Calculations on NaKAsH (P3m1, No. 156) (on the lattice of KNaPH) with HISS yield a lowest optical phonon frequency at Γ (imaginary shown as negative) of 65.94 cm^-1. With PET-MAD-S 1.6 (machine-learned potential), we obtain for Li2BF5 (I41/amd) a formation energy per atom of -3.2 eV/atom. With GGA-PBEsol, we obtain for beryllium telluride (P4$_{2}$/mnm, No. 136) a VRH shear modulus G of 23.89 GPa, an isotropic Young's modulus in the Voigt–Reuss–Hill (VRH) scheme of 62.59 GPa, an E − E$_{ZB}$ of 71.13 meV atom⁻¹, a Hill-averaged Poisson ratio of 0.310 and a longitudinal sound velocity v$_{l}$ (polycrystalline) of 4.213 km s⁻¹. Calculations on strontium carbonate (R3m, No. 160) (+1.5% uniaxial strain along [0001]) with GGA-PBEsol (remark: without LO-TO splitting) yield a highest Γ-point phonon frequency of 1429 cm^-1. As measured, unstrained SrCO3 (Pnma) has a highest zone-centre phonon of 1546 cm⁻¹ (298 K, Raman spectroscopy). Calculations on dicalcium cuprate (Immm, No. 71) with BEEF-vdW yield a density of electronic states g(E) within roughly 0.2 eV on either side of the Fermi level of 0.130 states/eV per atom. With r²SCAN, we obtain for Sc$_{2}$CuLiSe$_{4}$ (I$\bar{4}$2m, No. 121) (+5.4% shear strain between [100] and [001]) (remark: without LO-TO splitting) a highest Γ-point phonon frequency of 319 cm^-1. With AM05, we obtain for AlMoV$_{2}$ (Ama2, No. 40) an average volume per atom of 14 A^3/atom. With r²SCAN, we obtain for Ti$_{3}$Ta$_{3}$Ge$_{2}$Si (P$\bar{6}$2m, No. 189) an average volume per atom of 16 A^3/atom. Calculations on AlCdAsSe (R3m, No. 160) with r²SCAN yield a calculated minimum direct band gap of 1.606 eV. With PET-OMat-S (machine-learned potential), we obtain for Al$_{2}$GaLa$_{2}$Ge (P$\bar{6}$m2, No. 187) an elastic tensor component C$_{44}$ of 61.28 GPa, a Hill-averaged Poisson ratio of 0.188, a longitudinal sound velocity v$_{l}$ (polycrystalline) of 5.037 km s⁻¹, an isotropic aggregate V$_{S}$ of 3.123 km s⁻¹ and a Debye temperature from elastic wave velocities of 354.8 K. Calculations on In$_{2}$BaSb (P4mm, No. 99) with PET-OMat-S (machine-learned potential) yield an average volume per atom of 35 A^3/atom. With PET-OMat-S (machine-learned potential), we obtain for Mo$_{6}$Ti (R$\bar{3}$m, No. 166) a lowest optical phonon frequency at Γ (imaginary shown as negative) of 165.1 cm^-1. Calculations on PbTiS2Se2 (P3m1) with DFT-LDA yield a density of electronic states g(E) within roughly 0.4 eV on either side of the Fermi level of 0.495 states/eV per atom. With PET-OMat-S (machine-learned potential), we obtain for CaIn2PbBr6 (R3) an average volume per atom of 38 A^3/atom. With GGA-PBEsol, we obtain for Sn$_{2}$InAgBa (Imm2, No. 44) a longitudinal sound velocity v$_{l}$ (polycrystalline) of 3.256 km s⁻¹, an isotropic aggregate V$_{S}$ of 1.614 km s⁻¹ and a Debye temperature from elastic wave velocities of 178.1 K. With PET-OMat-S (machine-learned potential), we obtain for Al$_{3}$InB$_{2}$As$_{6}$ (P3m1, No. 156) a formation energy per atom of -0.1 eV/atom. With PET-MAD-S 1.6 (machine-learned potential), we obtain for LaTlS2 (R-3m) a bulk modulus K of 41 GPa. With r²SCAN, we obtain for Zr2Ni2Ga (Cmmm) a density ρ of 7.531 g/cm³, a mean nearest-neighbor separation of 2.532 Å, a unit cell dimension a of 3.906 Å, a lattice constant b of 12.80 Å, a cell parameter along the c axis of 3.260 Å and an average distance from the Zr site to its 13 nearest neighbors of 2.950 Å. Calculations on SnBaS$_{2}$ (Pm, No. 6) with GLLB-SC yield an electron effective mass of 0.38 m_e. With AM05, we obtain for Al$_{3}$InAs$_{2}$Sb$_{2}$ (R3m, No. 160) a formation energy per atom of -0.2 eV/atom. With MACE-MPA-0 (machine-learned potential), we obtain for Tl$_{3}$YAc$_{2}$Te$_{6}$ (C2/m, No. 12) (+2% biaxial strain in the (010) plane) an average volume per atom of 40 A^3/atom. With PET-MAD-S 1.6 (machine-learned potential), we obtain for Nb$_{2}$Ta$_{2}$CN (P3m1, No. 156) (+2% biaxial strain in the (0001) plane, other dimensions held) a lowest optical phonon frequency at Γ (imaginary shown as negative) of 44.61 cm^-1. Calculations on ordered Al$_{0.5}$Ga$_{0.5}$Se (Cm, No. 8) with HSE06+D3(BJ) yield a bulk modulus K of 33 GPa. Calculations on Al$_{2}$BP$_{2}$As (P3m1, No. 156) (+1% biaxial strain in the (0001) plane) with HSE yield a calculated minimum direct band gap of 1.950 eV. With MACE-MPA-0 (machine-learned potential), we obtain for L12 NiPt$_{3}$ (+4.5% shear strain between [110] and [001]) a lowest optical phonon frequency at Γ (imaginary shown as negative) of 104.1 cm^-1. Calculations on Sc$_{2}$SrS$_{2}$Se$_{2}$ (Cccm, No. 66) with MS2 (remark: doubtful: it includes the strain energy of another functional's geometry) yield a formation energy per atom of -1.8 eV/atom. Calculations on ZnAg$_{3}$La$_{4}$ (P4/mmm, No. 123) (at 8 GPa) with PET-OMAD-S (machine-learned potential) (remark: doubtful: it relaxed to a cell whose proportions differ from the given one's by over 8%) yield an average volume per atom of 23 A^3/atom. Calculations on Ag$_{2}$Ca (Imma, No. 74) with HSE yield a density of electronic states g(E) within roughly 0.2 eV on either side of the Fermi level of 0.324 states/eV per atom. Calculations on GaIn$_{4}$PSb$_{4}$ (R3m, No. 160) with HSE yield a density of electronic states g(E) within roughly 0.2 eV on either side of the Fermi level of 0.022 states/eV per atom. With MACE-MPA-0 (machine-learned potential), we obtain for BiInScO$_{2}$ (I4mm, No. 107) a formation energy per atom of -1.8 eV/atom. With GGA-PBEsol, we obtain for ZrCu$_{4}$S$_{4}$ (I$\bar{4}$2m, No. 121) (+0.8% biaxial strain in the (110) plane) an average volume per atom of 18 A^3/atom. With PET-OMat-S (machine-learned potential), we obtain for RbLi2AsBr6 (R-3) a lowest optical phonon frequency at Γ (imaginary shown as negative) of 37.06 cm^-1.